Computed values

RbSrRhF6 [P312]
functional: LDA
cell volume per atom: 16.2 A^3/atom

GaSbSSe2 [P3m1]
functional: rVV10
cell volume per atom: 24.6 A^3/atom

Ta8AlGaGe2 [P422], -1.2% biaxial strain in the (001) plane
functional: r2SCAN+SOC
cell volume per atom: 16.5 A^3/atom

barium copper oxide (BaCu2O3) [Cmmm]
functional: MACE-MPA-0 (machine-learned potential)
cell volume per atom: 15.5 A^3/atom

WNbSSe3 [P3m1], (0001) plane strained biaxially by -1.6%
functional: GFN1-xTB (tight binding)
remark: doubtful: it relaxed to a cell whose proportions differ from the given one's by over 8%
cell volume per atom: 17.4 A^3/atom

intermetallic Cu3Ag [I4/mmm]
functional: r2SCAN
cell volume per atom: 12.9 A^3/atom

yttrium silver gold sulfide (Y2AgAuS4) [Pm]
functional: r2SCAN+D3(BJ)
cell volume per atom: 23.0 A^3/atom

Mg2Zn2S3Te [R3m], +1.5% biaxial strain in the (0001) plane
functional: r2SCAN
cell volume per atom: 23.9 A^3/atom

platinum selenide (Pt3Se8) [R-3]
functional: HSE06
cell volume per atom: 20.7 A^3/atom

silver platinum fluoride (Ag2PtF6) [R-3]
functional: r2SCAN
cell volume per atom: 14.2 A^3/atom

2H-tantalum disulphide, uniaxial strain ε = -1.5% along [1-100]
functional: rev-vdW-DF2
cell volume per atom: 19.0 A^3/atom
lab value: unstrained TaS2 (P63/mmc): volume = 19.18 Å³/atom (diffraction)

intermetallic Mo2Co [I4/mcm]
functional: HSE06
cell volume per atom: 13.6 A^3/atom

Al2Ga5As4Sb3 [R3m]
functional: HISS
cell volume per atom: 25.0 A^3/atom

Mn2CoGa [F-43m], +2.4% biaxial strain in the (111) plane
functional: HSE06
remark: doubtful
cell volume per atom: 15.5 A^3/atom

lanthanum scandium nitride (LaSc3N4) [P-43m]
functional: r2SCAN+rVV10
cell volume per atom: 16.1 A^3/atom

intermetallic ZrCuIn [P63mc]
functional: r2SCAN
cell volume per atom: 19.0 A^3/atom

intermetallic Ti3Co2Ir3 [P-62m]
functional: SG4
cell volume per atom: 13.5 A^3/atom

Ti4N3O [Cmmm]
functional: PBEsol
cell volume per atom: 9.4 A^3/atom

intermetallic Li3Ga [Fm-3m], (110) plane strained biaxially by -3.6%
functional: PBEsol
cell volume per atom: 14.6 A^3/atom

magnesium titanium boride (MgTi2B6) [P6/mmm]
functional: r2SCAN+SOC
cell volume per atom: 8.8 A^3/atom

ScRuCo2C [P4/mmm], -1% biaxial strain in the (001) plane
functional: PET-OMat-S (machine-learned potential)
cell volume per atom: 11.8 A^3/atom

NiCu2SiO4 [P2/m]
functional: PET-OMat-S (machine-learned potential)
cell volume per atom: 10.3 A^3/atom

RbRhTe2 [R-3m]
functional: SevenNet-0 (machine-learned potential)
cell volume per atom: 30.5 A^3/atom

TiZr2SSe5 [Cm], pressure: 1 GPa
functional: HSE06+D3(BJ)
cell volume per atom: 21.9 A^3/atom

ScIn2N3 [P-3m1]
functional: MS2
cell volume per atom: 12.2 A^3/atom

zincblende magnesium selenide, (001) plane strained biaxially by +0.8%
functional: SOGGA11
remark: doubtful: the cells may be in different spin or electronic states, so their differences needn't come from the stated change
cell volume per atom: 28.2 A^3/atom

NbCo3Si4 [R3]
functional: GFN1-xTB (tight binding)
cell volume per atom: 12.8 A^3/atom

PdKRbBr2Cl2 [P2/m]
functional: LDA
cell volume per atom: 29.0 A^3/atom

BaLaPd6Au4 [Immm]
functional: r2SCAN
cell volume per atom: 20.0 A^3/atom

Pb4SnSeTe4 [C2/m]
functional: PBEsol
cell volume per atom: 31.9 A^3/atom

nickel monoxide [P42/mmc]
functional: HSE06
cell volume per atom: 9.7 A^3/atom
lab value: NiO (Fm-3m): volume = 9.11 Å³/atom (diffraction)

chalcopyrite AgGaS2 [I-42d], +0.75% uniaxial strain along [001]
functional: WC
cell volume per atom: 21.3 A^3/atom
lab value: unstrained AgGaS2 (I-42d): volume = 21.30 Å³/atom (diffraction)